First-principles data

Formula & Space group & System & Method & Remark & Workfunction [eV] & measured \\
\hline
B2 CoAl & Pm-3m & (110) surface, 6.0 Å film & DFT-PBE & - & 4.8 & - \\
TiTe$_{2}$(001) surface & Fd-3m & film thickness 5.4 Å & DFT-PBE & - & 4.8 & TiTe2 (1T-CdI2 type, P-3m1): work function = 5.5 eV ((001) face, very-low-energy electron diffraction) \\
NbGe2 & I4/mmm & (001) surface, 8.5 Å film & DFT-PBE & - & 4.1 & - \\
InAg(11-20) surface & P-6m2 & film thickness 7.9 Å & vdW-DF-cx & - & 4.0 & - \\
NiCoVSi$_{3}$(11-20) surface & R3m & film thickness 5.7 Å & PW91 & - & 4.5 & - \\
hcp Co & P63/mmc & (0001) surface, 14.1 Å film & PW91 & - & 5.0 & work function = 5.2 eV (single crystal, (0001) face, angle-resolved photoemission) \\
ZrHfSe$_{2}$Te$_{2}$ & Pm & nanosheet, 1 ML & PBE+D3(BJ) & - & 4.8 & - \\
WC-type NbN(11-20) surface & - & film thickness 8.8 Å & PBE+rVV10L & - & 4.2 & NbN (phase not stated): work function = 3.92 eV \\
AlP & R-3m & (0001) surface, 13.2 Å film & DFT-HSE06 & - & 4.5 & - \\
AlGa(100) surface & C2/m & film thickness 4.7 Å & DFT-r2SCAN & - & 4.3 & - \\
AlSrGe(11-20) surface & P-6m2 & film thickness 6.5 Å & DFT (LDA) & - & 3.8 & - \\
Ta$_{2}$BP(11-20) surface & R-3m & film thickness 6.7 Å & r2SCAN+rVV10 & - & 4.6 & - \\
Ni$_{5}$Pt(100) surface & C2/m & film thickness 12.2 Å & DFT-PBEsol & - & 5.2 & - \\
OsPtO4 & Cmmm & (010) surface, 9.7 Å film & DFT-PBE & - & 6.2 & - \\
BiSbSe$_{2}$Te & - & substitutional As on the Se site (AsSe) (next to 1 Bi and 2 Sb) in a sheet, sublattice concentration 1/8 & PBE+D3(BJ) & doubtful & 5.5 & - \\
Au$_{4}$ZrLu(100) surface & C2/m & film thickness 8.9 Å & DFT-PBE & - & 4.8 & - \\
Al$_{3}$Co(110) surface & P4/mmm & film thickness 7.8 Å & DFT-PBE & - & 4.5 & - \\
ReSTe(001) surface & F-43m & film thickness 15.0 Å & DFT-PBE & - & 4.7 & - \\
ZrCo$_{2}$Si$_{2}$(100) surface & I4/mmm & film thickness 5.6 Å & DFT (LDA) & - & 4.7 & - \\
FeLaSi(100) surface & P4/nmm & film thickness 12.1 Å & DFT-r2SCAN & doubtful & 3.1 & FeLaSi (P4/nmm): work function = 3.2 eV (powder) \\
Li & - & thin (11-20)-oriented layer, thickness ≈ 8 Å, Y substituted for the outermost Li & DFT-PBE & - & 3.1 & - \\
AlMoTi$_{2}$(110) surface & Fm-3m & film thickness 4.4 Å & DFT-PBE & - & 4.2 & - \\
VTi$_{2}$C$_{3}$(001) surface & Immm & film thickness 13.5 Å & DFT-PBEsol & - & 3.6 & - \\
ZnSiS$_{3}$ & R3m & nanosheet, 2-layer slab & optB88-vdW & doubtful & 6.6 & - \\
CoO & - & thin (001)-oriented layer, thickness ≈ 12 Å, Mg substituted for the outermost Co & DFT (LDA) & - & 3.2 & - \\
NbTaCN(010) surface & Cm & film thickness 9.0 Å & DFT (LDA) & - & 4.4 & - \\
SnCuAg$_{2}$(100) surface & Pmn2$_{1}$ & film thickness 4.7 Å & DFT-PBE & - & 4.4 & - \\
Bi$_{2}$Mg$_{2}$Ca & - & thin (11-20)-oriented layer, thickness ≈ 10 Å, N substituted for the outermost Bi & DFT (LDA) & - & 3.0 & - \\
ReMoS$_{4}$ & C2/m & nanosheet, 1 ML & DFT (LDA) & - & 4.7 & - \\
Ag & Fm-3m & (111) surface, 21.5 Å film & DFT-PBE & - & 4.4 & work function = 4.56 eV (fcc, single crystal, (111) face) \\
NbTiSi$_{4}$(010) surface & Amm2 & film thickness 5.3 Å & DFT-PBE & - & 4.5 & - \\
L10 NiFe(110) surface & P4/mmm & film thickness 7.0 Å & DFT-PBE & - & 4.6 & - \\